Computed values

CdIn₂Se₄ (cadmium indium selenide) (space group P4̄2m) by DFT-LDA → V/N 26.9 Å3/atom
Sb₂Se₂Te (space group R3̄m), (0001) biaxial strain, ε = -1% by PBE+D3(BJ) → elastic strain energy 1.537 meV atom⁻¹, direction-averaged in-plane stress σ_ip (positive for tension) -0.878 GPa
ScTlS₂ (space group P6₃/mmc), (101̄0) biaxial strain, ε = +2% by DFT (PBEsol) → elastic strain energy 6.217 meV atom⁻¹, direction-averaged in-plane stress σ_ip (positive for tension) 2.184 GPa
Mn₂SiTeO₇ (space group Cm), (001) biaxial strain, ε = -2.4% by PET-OMat-S (machine-learned potential) → V/N 12.2 Å3/atom
Fe3NiB4 (space group Imm2) by DFT (PBEsol) → V/N 7.8 Å3/atom
Pb₂TiSnO₆ (space group Pmm2), (001) biaxial strain, ε = +0.75% by SevenNet-l3i5 (machine-learned potential) → elastic strain energy 0.861 meV atom⁻¹, direction-averaged in-plane stress σ_ip (positive for tension) 1.378 GPa
wurtzite zinc sulphide (space group P6₃mc), uniaxial strain ∥ [11̄00]: -1.5% by Stillinger-Weber (force field) → V/N 19.7 Å3/atom [experiment: unstrained ZnS (P63mc): volume 19.81 Å³/atom (diffraction)]
MnRuPtPd (space group Pmmm) by DFT-LDA (remark: not the ground state) → V/N 13.4 Å3/atom
ordered GaTe₀.₂₅Se₀.₇₅ (space group P3m1), uniaxial strain ∥ [112̄0]: +0.75% by DFT-LDA → V/N 25.2 Å3/atom
ordered K₀.₈Na₀.₂Cl (space group R3̄m), (0001) biaxial strain, ε = -1.2% by DFT (PBE) → out-of-plane strain ε_⊥ for the (0001) orientation 1.068 %
CsLiH4SO5 (space group Cm), +1.5% biaxial strain in the (001) plane by r²SCAN+rVV10 → conduction-band effective mass 1.05 m0
RuNiAl₂ (space group P4/mmm), (110) biaxial strain, ε = +1% by PET-MAD-S 1.6 (machine-learned potential) → V/N 12.8 Å3/atom
SiC (silicon carbide) (space group R3̄m) by PET-OMat-S (machine-learned potential) → lowest optical phonon frequency at Γ (imaginary shown as negative) 237.4 cm-1
beta-sodium disulfide (space group P6₃/mmc), P = 4 GPa by DFT (PBEsol) (remark: doubtful) → m_h* (harmonic average over directions) 0.844 m0
BaSrIrO4 (space group I4mm), -3% uniaxial strain along [100] by MACE-MPA-0 (machine-learned potential) → V/N 14.9 Å3/atom
PbZrO₃ (PZO) (space group Amm2), (010) biaxial strain, ε = +0.5% by DFT (PBEsol) → longest center-to-vertex distance in the O coordination polyhedron 2.203 Å, out-of-plane strain ε_⊥ for the (010) orientation -0.394 %
MgZn₃Cd₂O₆ (space group Cm), (100) biaxial strain, ε = +1% by DFT (PBE) → longest center-to-vertex distance in the Cd coordination polyhedron 2.247 Å, out-of-plane strain ε_⊥ for the (100) orientation -1.171 %
LaYO3 (space group P3m1), -1% biaxial strain in the (10-10) plane by LDA (VWN) → theoretical bandgap energy 3.94 eV
CuO (copper(II) oxide) (space group P6₃/mmc), P = 1 GPa by PBE+D3(BJ) → relative volume variation -2.507 %
ZrO₂ (zirconium dioxide) (space group P4₂/nmc) by DFT (PBEsol) → static dielectric constant ε_0 51.0 [experiment: static permittivity 26 (tetragonal, ceramic, 298 K, at 100 kHz)]
Sc3In2N5 (space group I4/mmm), -2% biaxial strain in the (001) plane by revTPSS → theoretical bandgap energy 0.30 eV
NiPt (space group P-3m1) by DFT (PBE) → magnetic moment 0.50 μB/atom [experiment: NiPt (disordered, Fm-3m): saturation moment per atom 0.25 μB (disordered, vibrating sample magnetometer)]
orthorhombic silicon diselenide by GW (G0W0 from PBE) → theoretical minimum direct band gap 3.414 eV
SnGeSi10 (space group Cm), -2% biaxial strain in the (100) plane by DFT (PBEsol) → theoretical minimum direct band gap 0.675 eV